r2SCAN run on calcium zinc tungsten nitride (CaZn₂WN₄) (space group #31) finished: cell volume per atom = 13.5 Å^3/atom
r2SCAN run on silver aluminum fluoride (Ag₂AlF₅) (space group #71) finished: cell volume per atom = 12.9 Å^3/atom
r2SCAN run on Y2Ge2O7 (space group C2/m) finished: cell volume per atom = 14.1 Å^3/atom; vs experiment: Y2Ge2O7 (P43212): volume 13.01 Å³/atom (295 K, diffraction)
r2SCAN run on Na2Pd3O4 (space group Immm) finished: cell volume per atom = 12.2 Å^3/atom